DFT results

NbTaZn₄N₆ (Cm, monoclinic) was studied in r2SCAN+D3(BJ)-ATM, where its cell volume per atom equals 12.5 Å^3/atom.

ZrBaF₆ (Cmme, orthorhombic) ((001) in-plane biaxial strain of +3%) was studied in r2SCAN, where its cell volume per atom equals 15.3 Å^3/atom. When unstrained ZrBaF6 (Cmme) is measured, the volume is 15.02 Å³/atom (293 K, diffraction).

Within r2SCAN, LaInF4 (C2/c) is found to have a cell volume per atom of 20.8 Å^3/atom.

Sr2PbSnO6 (P21/c) was studied in PBEsol, where its cell volume per atom equals 14.0 Å^3/atom.

GeBi₂Te₄ (R3̄m, rhombohedral) was studied in rVV10, where its cell volume per atom equals 33.9 Å^3/atom. In experiments on it, the volume is 29.61 Å³/atom (diffraction).

Within r2SCAN, Bi₂Cs₂O₅ (P1, triclinic) is found to have a cell volume per atom of 22.8 Å^3/atom.

Sn₂GaAgBa (I4mm, tetragonal) was studied in PET-OMat-S (machine-learned potential), where its cell volume per atom equals 27.4 Å^3/atom.

Within rVV10, SbSBr (C2/m, monoclinic) (under 8 GPa) is found to have a cell volume per atom of 23.2 Å^3/atom. As measured, SbSBr (Pnma) at ambient pressure has a volume of 26.01 Å³/atom (diffraction).

TaKF₆ (R3̄m, rhombohedral) was studied in LDA, where its cell volume per atom equals 13.7 Å^3/atom.

Within LDA, ZrRb₂ClI₃Br₂ (Cm, monoclinic) is found to have a cell volume per atom of 34.0 Å^3/atom.

Ga₄Te₃Se (P3m1, trigonal) was studied in PET-OMat-S+D3(BJ) (machine-learned potential), where its cell volume per atom equals 28.6 Å^3/atom.

LuScIn2N4 (I4/mmm) (at 8 GPa) was studied in r2SCAN, where its cell volume per atom equals 12.1 Å^3/atom.

Zn₂Pt₃W (P4/mmm, tetragonal) was studied in HSEsol, where its cell volume per atom equals 14.2 Å^3/atom.

PtAgCu (I4mm) was studied in SOGGA11, where its cell volume per atom equals 15.2 Å^3/atom.

Within HSE12s, CuPt₂B (Imma, orthorhombic) is found to have a cell volume per atom of 12.8 Å^3/atom.

Cd₂CuTi₂Zr (I4/mmm, tetragonal) was studied in r2SCAN+D3(BJ)-ATM, where its cell volume per atom equals 18.0 Å^3/atom.

Within PBEsol, perovskite LuLaO₃ ((001) in-plane biaxial strain of -1%) is found to have a cell volume per atom of 14.2 Å^3/atom.

Within TM, AgScS₂ (P4̄2₁m, tetragonal) is found to have a cell volume per atom of 18.9 Å^3/atom.

ZrLaAs₂ (R3̄m, rhombohedral) was studied in rev-vdW-DF2, where its cell volume per atom equals 24.4 Å^3/atom.

Cs2RbKH4 (Cmmm) was studied in PET-OMat-S (machine-learned potential), where its cell volume per atom equals 29.8 Å^3/atom.

WC-type ZrS ((101̄0) in-plane biaxial strain of +1%) was studied in r2SCAN+SOC, where its cell volume per atom equals 18.1 Å^3/atom. Experiment gives unstrained ZrS (P4/nmm) a volume of 19.88 Å³/atom (diffraction).

Within r2SCAN, Cu₂PtMn (I4/mmm, tetragonal) (+1.5% strain applied along the [110] axis) is found to have a cell volume per atom of 13.3 Å^3/atom.

Rh2O3(II)-type In₂O₃ was studied in r2SCAN+D3(BJ)+SOC, where its cell volume per atom equals 12.2 Å^3/atom. When In2O3 (R-3c) is measured, the volume is 12.61 Å³/atom (diffraction).

SrAl2S4 (I422) (+0.8% biaxial strain in the (110) plane) was studied in PET-OMat-S (machine-learned potential), where its cell volume per atom equals 24.3 Å^3/atom.

Within r2SCAN, Fe2AuC (C2/m) is found to have a cell volume per atom of 11.5 Å^3/atom.

Within PBEsol, tetragonal TiPbO₃ (P4mm, tetragonal) ((110) in-plane biaxial strain of +3%) is found to have a cell volume per atom of 13.3 Å^3/atom. In experiments on unstrained TiPbO3 (P4mm), the volume is 12.66 Å³/atom (90 K, diffraction).

In2NP (P3m1) was studied in PET-OMat-S (machine-learned potential), where its cell volume per atom equals 21.0 Å^3/atom.

Within PBEsol+D3(BJ), InAl₃Ba₂O₈ (P3, trigonal) is found to have a cell volume per atom of 15.5 Å^3/atom.

Cu₂SrO₂ (I4₁/amd, tetragonal) was studied in SevenNet-l3i5 (machine-learned potential), where its cell volume per atom equals 15.0 Å^3/atom.

RhZr₃Hf₂ (R3̄m, rhombohedral) was studied in PBEsol, where its cell volume per atom equals 20.6 Å^3/atom.

CuAu-ordered InCuS₂ was studied in r2SCAN+SOC, where its cell volume per atom equals 21.2 Å^3/atom. Experimentally, InCuS2 (I-42d) has a volume of 21.22 Å³/atom (diffraction).

Na₄KCl₅ (R3̄m, rhombohedral) was studied in r2SCAN+SOC, where its cell volume per atom equals 23.7 Å^3/atom.